Computed values

Task: estimate the PBEsol result for the (100) surface of BaMgAu2Zn (space group I-4m2) (8.7 Å film).
Answer: surface energy 0.82 J/m²

Q: What does PBEsol give for the neutral H vacancy in H4CoO2Br2 (space group #12) (27-atom cell, from the pure elements)?
A: The defect formation energy is 1.67 eV.

Task: estimate the r²SCAN+D3(BJ)-ATM result for Al substituting for Sn (site 1 of 4) in Sn4S3SeTe4 (space group P3m1) (1 in 12).
Answer: density of states within about 0.4 eV of the Fermi level 0.289 states/eV per atom

Q: What does PBEsol give for BeCd2SeTe2(010) (space group #44) (8.5 Å film)?
A: The ionization potential is 5.02 eV.

Q: What does r²SCAN give for the neutral Y vacancy in Y2PdGe2 (space group #127) (30-atom cell)?
A: The density of states within about 0.4 eV of the Fermi level is 0.537 states/eV per atom.

Task: estimate the MACE-MPA-0 (machine-learned potential) result for Y6Sb5Se (space group #12) (remark: without LO-TO splitting).
Answer: top optical phonon 166 cm⁻¹

Task: estimate the SevenNet-0 (machine-learned potential) result for Ta5VMo4 (space group P4/mmm).
Answer: elastic constant C44 34.86 GPa, Poisson's ratio (Hill average) 0.417, longitudinal speed of sound in a polycrystal 4.614 km/s, transverse speed of sound in a polycrystal 1.736 km/s and elastic Debye temperature 229.4 K

Q: What does rSCAN give for Cs2CdGeS4 (space group I-4)?
A: The computed band gap is 2.60 eV.

As measured, NaMoTl2F6 (Fm-3m) has a = 8.64 Å (powder, X-ray diffraction).
Q: What does r²SCAN give for NaMoTl2F6 (space group #225)?
A: The lattice constant a is 8.601 Å.

Task: estimate the HISS+SOC result for a slab model of the (010) surface of CsRbTlBi (about 9 Å thick (on the ordered crystal's own axes), with Na for the outermost Rb) (remark: doubtful: the gap is so narrow that the bands may be crossed or inverted).
Answer: computed band gap 0.09 eV

Task: estimate the r²SCAN result for the (001) surface of BaSi2 (space group P4332) (5.0 Å film) (remark: doubtful).
Answer: work function 2.99 eV

Q: What does r²SCAN+rVV10 give for In2ZrI6 (space group #148)?
A: The lattice constant a is 8.039 Å, the lattice constant c is 19.27 Å, the density is 4.999 g/cm³, the mean distance to the nearest neighbour is 2.983 Å and the mean spacing of the layers is 6.422 Å.